wolframite-type MgWO₄ (P2/c), point defect Mn_W, 1 out of 4 by DD-r2SCANH (remark: doubtful) => calculated largest Eg near the Fermi energy 2.946 eV [experiment: undoped MgWO4 (wolframite, monoclinic, P2/c): band gap = 4.06 eV]
MgZrNi₂Bi₂ (Fdd2), point defect Nb_Zr, 1 out of 4 by r2SCAN+rVV10 => ΔE_sub 1.81 eV